DFT results

PbFCl-type LaSeF (P4/nmm) by DFT-r2SCAN -> lowest optical phonon at the zone centre (negative if imaginary) 81.77 cm⁻¹, mean electronic relative permittivity 5.846, long-wavelength refractive index (mean over directions) 2.418
TiMn2S6 (P-3m1) by rVV10 -> elastic constant C13 16.82 GPa, elastic constant C33 37.59 GPa, elastic constant C44 12.79 GPa, largest spin moment on one atom 2.848 μB, Poisson's ratio (Hill average) 0.237
Nb$_4$TiMo (P$\bar{3}$m1, no. 164) by SG4 -> volume 17 Å³ per atom
Ti$_2$CuPd$_5$ (I4/mmm, no. 139), (001) biaxial strain, ε = -1.2% by EAM (force field) (remark: without LO-TO splitting) -> top optical phonon 272 cm⁻¹
Ca$_6$SiGeO$_2$ (Imm2, no. 44) by DFT-PBEsol -> transverse speed of sound in a polycrystal 3.080 km/s, elastic Debye temperature 375.5 K
ilmenite-type CaSnO$_3$, uniaxially strained by -3% along [11$\bar{2}$0] by HSE06+BSE -> refractive index at 589 nm with excitons 2.004
Cd$_2$I$_3$Cl$_3$ (C2, no. 5) by N12 -> mean electron mass 1.14 electron masses
SrPbMgO2ICl (Cm) by HISS+SOC -> mean electron mass 0.70 electron masses
RuAg (Pmma, no. 51) by DFT-HSE06 -> volume 16 Å³ per atom
VNi6Bi (P4/mmm), -3% biaxial strain in the (001) plane by HISS -> density of states within about 0.2 eV of the Fermi level 0.408 states/eV per atom, energy relative to the unstrained cell 18.66 meV/atom, mean in-plane stress, positive in tension -8.996 GPa
Sc$_4$Ga$_3$Si$_5$ (Cm, no. 8) by PET-OMat-S (machine-learned potential) -> lowest optical phonon at the zone centre (negative if imaginary) 74.85 cm⁻¹
In$_3$Bi$_3$S$_2$Se$_2$Te$_5$ (Cm, no. 8) by rVV10 -> volume 32 Å³ per atom
Ta$_2$Si (I4/mcm, no. 140) by optB88-vdW -> density of states within about 0.2 eV of the Fermi level 0.591 states/eV per atom
CuPO$_2$ (I$\bar{4}$2d, no. 122) by DFT-HSE06 (remark: doubtful: it relaxed to a cell whose proportions differ from the given one's by over 8%) -> energy of formation -0.2 eV per atom
HgBe$_4$S$_5$ (I$\bar{4}$m2, no. 119), uniaxially strained by -1% along [110] by DFT-PBEsol (remark: without LO-TO splitting) -> top optical phonon 638 cm⁻¹
BP (R$\bar{3}$m, no. 166) by GFN1-xTB (tight binding) -> volume 12 Å³ per atom [measured: BP (F-43m): volume = 11.77 Å³/atom (diffraction)]